DFT results

1. MgGeO3 (space group C2/m, No. 12): G0W0+BSE refractive index at 589 nm with excitons 1.773 [measured: MgGeO3 (phase not stated): refractive index 1.759 (at 589 nm, greatest principal value)]
2. wolframite-type ScTaO4, +2% axial strain in the [100] direction: revPBE0+SOC theoretical band gap 6.58 eV
3. Ca2FeO3 (space group P-3m1, No. 164): optB88-vdW largest spin moment on one atom 3.553 μB
4. BN (space group Fmm2, No. 42), under +5.4% shear between [001] and [010]: r²SCAN+rVV10 (remark: without LO-TO splitting) highest zone-center phonon 1372 cm-1 [measured: unstrained BN (hexagonal, AA' stacking, P63/mmc): highest zone-centre phonon 1367 cm⁻¹ (infrared spectroscopy)]
5. matlockite-type BaFI: AK13 theoretical smallest direct gap 5.821 eV
6. NaAg3ZrSe4 (space group P-43m, No. 215): PET-OMAD-S (machine-learned potential) longitudinal speed of sound in a polycrystal 2.950 km/s, transverse speed of sound in a polycrystal 1.263 km/s, elastic Debye temperature 141.9 K
7. HfSi2GeO8 (space group Cmm2, No. 35): DFT-r2SCAN theoretical smallest direct gap 3.459 eV
8. MoAl (space group Fd-3m): HSEsol density of states within about 0.2 eV of the Fermi level 0.173 states/eV per atom
9. BaSnF6 (space group R-3m, No. 166): DFT-PBEsol formation energy -3.09 eV/atom
10. RuGa2 (space group Fddd, No. 70), (001) biaxial strain, ε_∥ = +2.25%, ε_⊥ = 0: WC theoretical smallest direct gap 0.925 eV
11. Ba3SrBi2O (space group Immm, No. 71): r²SCAN+rVV10 hole mass (harmonic mean over directions) 0.223 m_e
12. Pb3SnS2Te2 (space group P3m1, No. 156), under an applied pressure of 6 GPa: r²SCAN+SOC volume 27.1 Å³/atom